* Sn<sub>2</sub>Al<sub>2</sub>Ca<sub>2</sub>O<sub>9</sub> (space group Pbcn), antimony-on-tin substitution (SbSn), at the allowed chemical potentials that minimize its formation energy: r2SCAN with HSE06 band edges defect formation energy at mid-gap -0.58 eV
* Bi<sub>4</sub>Mg<sub>5</sub>Ca (space group P-3m1), hole-type charge carriers: r2SCAN + SOC (remark: The undoped crystal's own electrons and holes change the coefficient by 10 μV/K or more up to 10¹⁹ per cm³ at 300 K, up to 10²⁰ at 600 K and up to 10²⁰ at 900 K, and the second set's often at heavier doping and lower temperature too. Those values, of which some even have their sign reversed, hang on the gap, and on giving electrons and holes the same relaxation time. r2SCAN usually makes a gap too narrow. HSE06 gives these bands no gap) S (900 K, doping 1e+19 cm⁻³) -56 μV K⁻¹, S (900 K, doping 1e+20 cm⁻³) 65 μV K⁻¹
* AuAgScCa (space group P4mm): r2SCAN magnitude of C<sub>Q</sub>(Au) 112 MHz, highest ν<sub>NQR</sub>(Au) 56.1 MHz
* manganese aluminum germanide (space group Pnma): r2SCAN antiferromagnetic ordering temperature 739 K, Curie–Weiss θ -46 K, smallest spin wave velocity 53 km/s
* FeRaTeO<sub>6</sub> (space group P312): r2SCAN+U shifted to the HSE06 gap photon energy at which the direct absorption coefficient reaches 10 μm⁻¹ 1.82 eV, direct contribution to the absorption coefficient at 589 nm 8.4 per μm
* amorphous FeWB (atomic ratio Fe:W:B = 72:13:15): r2SCAN (remark: a learned potential made the glass; the density missed its lab check) elastic modulus (E) 160.564 GPa, mean coordination by solid-angle shells 12.285, mean bond length by solid-angle shells 2.54 Å
* Pt2AuSi4 (space group R-3m): r2SCAN principal EFG component V<sub>zz</sub> at the Pt site 11.0 ×10²¹ V/m², EFG asymmetry parameter η at the Pt site 0.00, principal EFG component V<sub>zz</sub> at the Au site -23.1 ×10²¹ V/m², EFG asymmetry parameter η at the Au site 0.00, magnitude of C<sub>Q</sub>(Au) 305 MHz, highest ν<sub>NQR</sub>(Au) 152 MHz
* Rb3Sb2Br9 (space group P-3m1): revTPSS V/N 38.4 Å³ per atom; vs measured: volume = 37.89 Å³/atom (diffraction)
* Bi<sub>4</sub>Au<sub>2</sub>Pd (space group C2/m), Au-197 Moessbauer spectrometry: r2SCAN+rVV10 Mössbauer quadrupole splitting of gold 0.59 mm/s, principal EFG component V<sub>zz</sub> at the Au site 4.85 ×10²¹ V/m², EFG asymmetry parameter η at the Au site 1
* Ti<sub>2</sub>CrTl<sub>3</sub>S<sub>6</sub> (space group C2/m): r2SCAN net magnetic moment μ 0.00 μB per atom
* In<sub>4</sub>Cu<sub>3</sub>AgTe<sub>8</sub> (space group P1), electrons as charge carriers: r2SCAN + SOC (remark: The undoped crystal's own electrons and holes change the coefficient by 10 μV/K or more up to 10¹⁸ per cm³ at 600 K and up to 10¹⁸ at 900 K, and the second set's often at heavier doping and lower temperature too. Those values hang on the gap, and on giving electrons and holes the same relaxation time. r2SCAN usually makes a gap too narrow. HSE06 gives these bands a gap of 0.75 eV) largest ratio of power factor to scattering time at 300 K 4.2 ×10¹⁰ W/(m K² s), largest ratio of power factor to scattering time at 600 K 17 ×10¹⁰ W/(m K² s), largest ratio of power factor to scattering time at 900 K 31 ×10¹⁰ W/(m K² s)
* Fe<sub>17</sub>Ce<sub>2</sub>H<sub>3</sub> (space group R-3m): r2SCAN + SOC MAE density -1.15 MJ/m³, MCA energy -0.10 meV per magnetic atom